First-principles data

tetragonal CdRb₃H₅ in I4/mcm, biaxial ε_∥ = +1.6%, (001) plane by r2SCAN (remark: without LO-TO splitting) → highest zone-center phonon frequency 1427 cm-1
La4Y2O9 in P-3m1 by MACE-MPA-0 (machine-learned potential) → lowest optical phonon at the zone centre (negative if imaginary) 48.25 cm⁻¹
rhombohedral AuNb₂C in R-3m by GAM → density of states within about 0.2 eV of the Fermi level 0.463 states/eV per atom, mean Fermi velocity 4.765 10⁵ m/s
tetragonal Cu₂PtIr in P4mm, with the lattice vectors of IrNiCu₂ by HSE06 → calculated band gap 0.00 eV
monoclinic Al₃GaN₄ in C2/m, biaxial ε_∥ = -1.5%, (001) plane by M08-SO → calculated smallest direct gap 8.647 eV; vs experiment: Al0.75Ga0.25N (alloy, wurtzite, P63mc): band gap 5.25 eV (film, 300 K, deep-UV photoluminescence)
BaSrPdAg in Amm2, +1% biaxial strain in the (001) plane by PBEsol → density of states within about 0.2 eV of the Fermi level 0.533 states/eV per atom, mean Fermi velocity 4.775 10⁵ m/s, energy relative to the unstrained cell 0.960 meV/atom, mean in-plane stress, positive in tension 0.519 GPa
hexagonal Zr₄AsC₂S in P-6m2, with the lattice vectors of Zr₄AsN₂S by HSEsol → calculated band gap 0.00 eV
rhombohedral Sb₂S₂Te in R-3m by rev-vdW-DF2 → mean electron effective mass 0.13 m_e